DFT (PBEsol) predicts that Rb2PtCl4 (P4/mmm) (+3% uniaxial strain along [110], other dimensions held) has an E(ε) − E(0) of 2.284 meV atom⁻¹ and a uniaxial stress σ (positive in tension) of 0.576 GPa.
DFT (PBE) gives wurtzite magnesium telluride (uniaxial strain ε = +2.4% along [0001]) a mean atomic volume of 34.8 Å³/atom. Experiment gives unstrained MgTe (P63mc) a volume of 32.42 Å³/atom (diffraction).
DFT (r2SCAN) predicts that Sc2AsPO8 (I-4m2) (+1% uniaxial strain along [100]) has a calculated bandgap of 4.41 eV.
DFT (r2SCAN) predicts that Ba2SnTiO6 (Amm2) (+0.5% uniaxial strain along [001]) (remark: doubtful) has a direction-averaged hole mass mh (harmonic mean) of 1.175 m0.
DFT (PBEsol) predicts that RbCuO (I4/mmm) has a density of 4.317 g/cm³, an avg. NN distance rNN of 2.148 angstrom, an a of 9.381 angstrom, a c-axis lattice parameter of 5.770 angstrom and a mean distance between the rubidium site and the 4 closest atoms of 2.854 angstrom. In the lab, it shows a = 9.541, c = 5.812 Å (diffraction).
DFT (PBE) predicts that tetragonal WO3 (tungstia) (P4/nmm, #129) (uniaxial strain ε = +3% along [110]) has a lowest zone-center optical phonon frequency (negative if imaginary) of -346.5 cm-1.
rev-vdW-DF2 predicts that trigonal ordered GaTe0.5Se0.5 (P3m1, #156) has a mean atomic volume of 27.7 Å³/atom.
PET-OMat-S (machine-learned potential) gives W3MoGeSi7 (Imm2) (+2.4% biaxial strain in the (001) plane) an E(ε) − E(0) of 20.74 meV atom⁻¹ and an average in-plane normal stress (+ tensile, − compressive) of 9.740 GPa.
PBE+U predicts that SrB2MnO6 (R-3) has an enthalpy of formation of -2.72 eV per atom.
PET-OMat-S (machine-learned potential) gives rhombohedral GaYN2 (R3m, #160) a lowest zone-center optical phonon frequency (negative if imaginary) of 104.6 cm-1.
DFT (PBE) gives an atomically thin sheet of BiIn2SbTe6 (uniaxial Δa/a0 = -1%, with a the shortest lattice vector) (remark: doubtful) an IP of 5.17 eV.
DFT (PBEsol) predicts that tetragonal RbCuMnS2 (I-4m2, #119) (biaxially strained by -0.5% in the (100) plane) has a calculated bandgap of 1.20 eV.
DFT (r2SCAN) gives K2TaNbO6 (Fm-3m) (remark: doubtful: it includes the strain energy of another functional's geometry) an enthalpy of formation of -2.88 eV per atom.
DFT (r2SCAN) gives cubic TiPtSi (F-43m, #216) a calculated bandgap of 1.10 eV.
PET-OMat-S (machine-learned potential) predicts that orthorhombic AuCdIn8 (C222, #21) (remark: without LO-TO splitting) has a highest phonon wavenumber at q = 0 (without LO–TO splitting) of 122 cm-1.
DFT (PBE) gives trigonal SiC (carborundum) (P3m1, #156) (at p = 1.5 GPa) a direction-averaged hole mass mh (harmonic mean) of 0.567 m0. As measured, SiC (4H, P63mc) at ambient pressure has a hole mass of 1 m_e (300 K).
r2SCANh gives ZnTe (F-43m) a calculated bandgap of 2.50 eV. As measured, ZnTe (F-43m) has a band gap of 2.26 eV (bulk).
DFT (PBEsol) gives α-manganous sulfate (without spin polarization) a mean atomic volume of 9.7 Å³/atom. When MnSO4 (Cmcm) is measured, the volume is 12.09 Å³/atom (diffraction).
rev-vdW-DF2 predicts that InPO4 (P3121) has a calculated bandgap of 3.16 eV. Experimentally, InPO4 (Cmcm) has a band gap of 3.8 eV.
DFT (LDA) predicts that rhombohedral ordered NiAsS1.5Se1.5 (R3, #146) (using the Ni2P2S3Se3 cell parameters) has an electronic density of states near the Fermi level (within about 0.2 eV) of 0.700 states/eV per atom.
PBE+D3(BJ) gives rhombohedral BaPb3 (R-3m, #166) (uniaxial strain ε = +2% along [0001]) a mean atomic volume of 34.5 Å³/atom.
PET-OMat-S (machine-learned potential) gives rhombohedral MnCo3 (R-3m, #166) a Hill-averaged shear modulus GH of 62.10 GPa, a Hill Young's modulus EH of 164.4 GPa, an elastic stiffness coefficient c11 of 306.8 GPa, an elastic stiffness coefficient c12 of 135.2 GPa, an elastic stiffness coefficient c13 of 71.81 GPa and an elastic stiffness coefficient c33 of 248.6 GPa.
PET-OMat-S (machine-learned potential) gives RuCoNi2Si8 (P2/m) a lowest zone-center optical phonon frequency (negative if imaginary) of 82.56 cm-1.
PET-OMat-S (machine-learned potential) gives monoclinic Sn6SSe3Te2 (C2/m, #12) (biaxially strained by +2.4% in the (001) plane) a mean atomic volume of 29.6 Å³/atom.
DFT (PBEsol) predicts that an atomically thin sheet of ReMoS4 has a work function of 4.53 eV.
DFT (r2SCAN) predicts that A15 Nb3Ir (biaxially strained by -1.2% in the (001) plane) has a calculated bandgap of 0.00 eV. Measurements on unstrained Nb3Ir (Pm-3n) find a band gap of 0 eV (a metal, no gap).
DFT (PBE) predicts that tetragonal WSnO4 (P4/mmm, #123) (+2.4% (110) biaxial strain, out-of-plane dimension fixed) has an electronic density of states near the Fermi level (within about 0.2 eV) of 0.641 states/eV per atom and an average in-plane normal stress (+ tensile, − compressive) of 11.61 GPa.
PET-OMat-S (machine-learned potential) predicts that MnPtNi (P3m1) (remark: not the ground state) has an elastic stiffness coefficient c44 of 45.78 GPa, a VRH Poisson's ratio of 0.322, a polycrystalline longitudinal elastic wave velocity vl of 4.067 km s⁻¹, a speed of sound (shear waves, polycrystal) of 2.084 km s⁻¹ and an elastic Debye temperature θD of 290.9 K.
DFT (PBEsol) predicts that Zn4S2SeTe (P1) has a calculated bandgap of 0.83 eV.
hybrid DFT (HSE06) predicts that tetragonal ordered PbZr0.5Hf0.5O3 (P4mm, #99) has a calculated bandgap of 3.27 eV.
rev-vdW-DF2 gives orthorhombic TaW3S8 (Imm2, #44) (remark: doubtful) an electronic density of states near the Fermi level (within about 0.4 eV) of 0.223 states/eV per atom.
DFT (LDA) predicts that rhombohedral LiNbCl6 (lithium hexachloroniobate) (R-3, #148) has a calculated bandgap of 1.96 eV.